DFT results

[OFR2] Zr4CN (space group Cmmm): volume = 16.4 Å³/atom
[HSE06] Ti2Ge (space group I4/mmm): density of states within about 0.2 eV of the Fermi level = 0.438 states/eV per atom, mean Fermi velocity = 2.704 10⁵ m/s
[HSE06] NbW3 (space group Immm), P = 2 GPa: lowest optical phonon at the zone centre (negative if imaginary) = 159.7 cm⁻¹
[PET-MAD-S 1.6 (machine-learned potential)] Ta2NbCN2 (space group Cm): volume = 11.0 Å³/atom
[GGA-PBEsol] ordered Sc0.5In0.5N (space group R-3m), P = 3 GPa: calculated smallest direct gap = 2.714 eV
[B1WC] ordered Cs0.5K1.5Te (space group P-4m2): calculated band gap = 2.75 eV
[r²SCAN] Sn3GeC4 (space group Amm2): density = 6.294 g/cm³, mean distance to the nearest neighbour = 2.081 Å, lattice constant a = 3.478 Å, lattice constant b = 8.611 Å, lattice constant c = 8.400 Å, mean distance from Ge to its 4 nearest neighbours = 2.037 Å
[r²SCAN+rVV10] Ba2Ag5SbSe5S (space group Cm): calculated smallest direct gap = 1.132 eV
[GGA-PBEsol] Ti4InSnC2 (space group P-6m2), in the Ti4InAlC2 lattice: density of states within about 0.2 eV of the Fermi level = 0.376 states/eV per atom
[PET-OMat-S (machine-learned potential)] WNi3Cu2 (space group P4/mmm): elastic constant C44 = 127.4 GPa, Poisson's ratio (Hill average) = 0.323, longitudinal speed of sound in a polycrystal = 5.079 km/s, transverse speed of sound in a polycrystal = 2.599 km/s, elastic Debye temperature = 378.7 K
[HSE06+D3] Zn2SCl2 (space group P-3m1): calculated smallest direct gap = 3.305 eV
[r²SCAN-L] 2H-SiC (space group P6_3mc), +1.6% equibiaxial strain in (11-20): volume = 10.6 Å³/atom; vs expt.: unstrained SiC (P63mc): volume = 10.34 Å³/atom (diffraction)
[LDA] HgSc2Se4 (space group P-42m): energy of formation = -1.02 eV/atom
[r²SCAN] ordered Mg0.4Cd0.6Se0.2Te0.8 (space group R3m), +0.8% equibiaxial strain in (10-10): lowest optical phonon at the zone centre (negative if imaginary) = 22.43 cm⁻¹
[GGA-PBEsol] AlRuGa (space group Pmmm): volume = 16.5 Å³/atom
[GGA-PBEsol] Zr8Co2CuNi (space group P422): lowest optical phonon at the zone centre (negative if imaginary) = 88.03 cm⁻¹